Q: What does r²SCAN+D3(BJ) give for C8H8OS2 [P-1, #2]?
A: The volume per atom is 10.2 A^3/atom.
When C8H8OS2 (P-1) is measured, the volume is 10.56 Å³/atom (123 K, diffraction).

Task: estimate the HSE12s result for Sr3Al [P4/mmm, #123].
Answer: volume per atom 43.4 A^3/atom

Task: estimate the vdW-DF-C09 result for Ti4NiAl5 [P4/mmm, #123].
Answer: volume per atom 15.2 A^3/atom

Q: What does rev-vdW-DF2 give for AuPTe2 [Pm, #6]?
A: The volume per atom is 27.8 A^3/atom.

Q: What does DFT (r2SCAN) give for Ca2BiInS5 [Cmc21, #36] (under 6 GPa)?
A: The volume per atom is 21.5 A^3/atom.

Q: What does WC give for Li6LaSc [P4/mmm]?
A: The volume per atom is 22.4 A^3/atom.

Q: What does SevenNet-0 (machine-learned potential) give for Sr2Bi2O7 [C2/m, #12]?
A: The volume per atom is 20.3 A^3/atom.

Q: What does r²SCAN-L give for Mg2Hg4SSe5 [P3m1, #156] (-2% (0001) biaxial strain)?
A: The volume per atom is 27.7 A^3/atom.

Task: estimate the DFT (PBEsol) result for hexagonal-diamond germanium.
Answer: volume per atom 22.8 A^3/atom
When Ge (Fd-3m) is measured, the volume is 22.63 Å³/atom (298 K, diffraction).

Q: What does r²SCAN+D3(BJ)-ATM give for C8H26Al2N4 [P-1, #2] (+1% (001) biaxial strain)?
A: The volume per atom is 8.4 A^3/atom.

Q: What does mBEEF give for La4Sc2O [I4/mmm, #139]?
A: The volume per atom is 30.7 A^3/atom.

Task: estimate the HSE03 result for Pd8Li [I4/mmm].
Answer: volume per atom 14.6 A^3/atom

Q: What does rev-vdW-DF2 give for MoW3S8 [Imm2, #44] (-1.5% uniaxial strain parallel to [100])?
A: The volume per atom is 17.8 A^3/atom.

Task: estimate the DFT (PBEsol) result for Ta6MoW4Ni [Imm2, #44].
Answer: volume per atom 16.1 A^3/atom

Q: What does hybrid DFT (HSE06) give for Zn2In2GaGe [P1, #1] (-1.6% (001) biaxial strain) (remark: doubtful: this method may have relaxed the cell to another structure than the given one)?
A: The volume per atom is 20.1 A^3/atom.

Task: estimate the DFT (PBEsol) result for HgZnO2 [R-3m, #166].
Answer: volume per atom 13.4 A^3/atom